compound, space group, system, theory, remark, result, lab value
39R-silicon carbide, -, "(0001) biaxial strain, ε = +4.5%", PBEsol, -, out-of-plane strain ε⊥ for the (0001) orientation -0.858 %, -
Ba2CdB6O12, R-3, -, PBE, -, reciprocal of the direction-averaged inverse hole effective mass 2.442 m0, -
HfTiN2, P4/nmm, -, PET-MAD-S 1.6 (machine-learned potential), -, E_f -1.94 eV per atom, -
Cs2Sc2SO3, R-3m, -, LDA, -, elastic constant C33 77.81 GPa; elastic constant C44 9.73 GPa; polycrystalline Poisson's ratio ν (Hill average) 0.399; longitudinal sound speed in the polycrystalline material 4.510 km s⁻¹; transverse acoustic velocity vT in polycrystalline form 1.851 km s⁻¹; θD^el 211.3 K, -
WCoSi, Pnma, -, rVV10, "doubtful: the average over energy may be far from the value at the Fermi level itself, and can even change the other way", DOS within ~0.4 eV of EF 0.723 states/eV per atom, -
ZnTiRh2, Fm-3m, -, WC, doubtful, DOS within ~0.2 eV of EF 0.151 states/eV per atom, -
HfTiS4, P-3m1, "(0001) biaxial strain, ε = -2%", r2SCAN+D3(BJ), without LO-TO splitting, highest phonon wavenumber at q = 0 (without LO–TO splitting) 389 cm^-1, -
orthorhombic platinum monogermanide, -, -, PBEsol, -, average volume per atom 16.2 Å3/atom, volume 16.08 Å³/atom (diffraction)